Simulation summary

formula	space group	system	theory	remark	maximum zone-center phonon frequency (no LO-TO splitting) [1/cm]	lab value
cubic TiBaO₃	No. 221	(001) in-plane biaxial strain of -3%	GGA-PBEsol	without LO-TO splitting	517	unstrained TiBaO3 (P4mm): highest zone-centre phonon = 519 cm⁻¹ (polycrystal, Raman)